Q: What does PET-MAD-S 1.6 (machine-learned potential) give for GaIn3SbP3 (space group R3m)?
A: The volume is 26.4 Å³ per atom.

Task: estimate the DFT-PBEsol result for caesium peroxide (space group Immm).
Answer: volume 25.1 Å³ per atom
In experiments on it, the volume is 26.11 Å³/atom (diffraction).

Q: What does DFT-PBEsol give for CoMnBa2O6 (space group P-3m1) (remark: doubtful)?
A: The volume is 12.8 Å³ per atom.

Task: estimate the DFT-PBEsol result for orthorhombic InS (space group Pnnm).
Answer: volume 22.9 Å³ per atom
As measured, it has a volume of 23.29 Å³/atom (diffraction).

Task: estimate the rev-vdW-DF2 result for Ge2Al2S5 (space group P-3m1).
Answer: volume 19.1 Å³ per atom

Q: What does rVV10 give for AlB5N6 (space group P-62m)?
A: The volume is 9.8 Å³ per atom.

Q: What does SevenNet-0 (machine-learned potential) give for Nb3O7F (space group Cmmm)?
A: The volume is 12.7 Å³ per atom.

Task: estimate the DFT-PBEsol result for potassium hexafluororhodate(IV) (space group P-3m1).
Answer: volume 14.6 Å³ per atom

Q: What does DFT-PBEsol give for ZnCd2MgS2O2 (space group Amm2)?
A: The volume is 18.8 Å³ per atom.

Q: What does DFT-PBEsol give for bcc elemental iron (space group Im-3m)?
A: The volume is 10.8 Å³ per atom.
As measured, it has a volume of 11.78 Å³/atom (diffraction).

Task: estimate the rev-vdW-DF2 result for ordered Hf0.5Zr0.5O2 (space group Cmmm).
Answer: volume 12.6 Å³ per atom

Q: What does DFT-PBEsol give for ZrTi3O8 (space group I-42m)?
A: The volume is 10.1 Å³ per atom.

Q: What does DFT (LDA) give for Sn3GeSe4 (space group Pm-3m)?
A: The volume is 24.4 Å³ per atom.

Task: estimate the DFT (LDA) result for ordered BeTe0.5Se0.5 (space group Cm).
Answer: volume 19.0 Å³ per atom

Task: estimate the DFT-PBEsol result for Ru2WZr3Si3 (space group Amm2).
Answer: volume 16.0 Å³ per atom

Task: estimate the DFT-PBE result for V2Ti2Si3Ge (space group Fmm2).
Answer: volume 14.5 Å³ per atom

Q: What does SevenNet-0 (machine-learned potential) give for tetragonal strontium hafnium oxide?
A: The volume is 13.9 Å³ per atom.

Q: What does PBE+D3(BJ) give for BiSbSe2Te (space group C2/m)?
A: The volume is 29.0 Å³ per atom.

Task: estimate the optB88-vdW result for Hg2GeSe4 (space group C2).
Answer: volume 28.1 Å³ per atom
In the lab, Hg2GeSe4 (I-4) shows a volume of 25.93 Å³/atom (diffraction).

Q: What does DFT-PBEsol give for ordered Zn0.25Hg0.75Te (space group P-43m)?
A: The volume is 32.9 Å³ per atom.

Q: What does DFT-PBEsol give for Co3Ge2 (space group P-6m2)?
A: The volume is 12.5 Å³ per atom.

Q: What does DFT-PBEsol give for Al3GaIn2P6 (space group P31m)?
A: The volume is 21.9 Å³ per atom.

Task: estimate the PET-OMat-S (machine-learned potential) result for NbSn2 (space group Fddd).
Answer: volume 22.8 Å³ per atom
When it is measured, the volume is 22.12 Å³/atom (diffraction).

Task: estimate the DFT-PBEsol result for SnSi5 (space group I-4m2).
Answer: volume 22.1 Å³ per atom